DFT results

* CO$_{2}$ (C2/c): GGA-PBE V/N 7.9 A^3/atom [experiment: CO2 (Pa-3): volume 14.82 Å³/atom (150 K, diffraction)]
* beta-Y$_{2}$Si$_{2}$O$_{7}$ (C2/m): PET-MAD-S 1.6 (machine-learned potential) V/N 13.0 A^3/atom [experiment: volume 12.92 Å³/atom (280 K, diffraction)]
* ZrTaTi$_{6}$Si$_{8}$ (Pmm2), at 4 GPa: r²SCAN lattice parameter a 3.622 angstrom, b-axis lattice constant 7.596 angstrom, lattice constant c 8.504 angstrom, ρ 5.565 g/cm³, mean nearest-neighbour distance 2.614 angstrom, shortest bond length from Ti to its first coordination sphere 2.568 angstrom
* cubic Li$_{3}$Bi: GGA-PBEsol (remark: without LO-TO splitting) highest-frequency Γ mode without LO–TO splitting 321 cm-1
* LaLuO$_{3}$ (P3m1), at 16 GPa: GW (G0W0@PBE) (remark: doubtful: the result may have an error that comes from the set-up or the analysis) calculated minimum direct band gap 4.814 eV [experiment: LaLuO3 (Pnma): optical gap 5.6 eV (at an unstated temperature, on a single crystal)]
* Nb$_{2}$CO (R-3m): SevenNet-l3i5 (machine-learned potential) V/N 11.6 A^3/atom
* HfZr$_{2}$CN$_{2}$ (P3m1), at 6 GPa: GGA-PBE lattice parameter a 3.242 angstrom, lattice constant c 7.921 angstrom, ρ 9.234 g/cm³, mean nearest-neighbour distance 2.276 angstrom, shortest bond length from N to its first coordination sphere 2.267 angstrom, longest N–X distance (X = first-shell neighbor) 2.319 angstrom
* Ta$_{4}$VN$_{5}$ (P-6m2), -0.8% biaxial strain in the (0001) plane: GGA-PBE DOS within ~0.2 eV of E$_{F}$ 0.059 states/eV per atom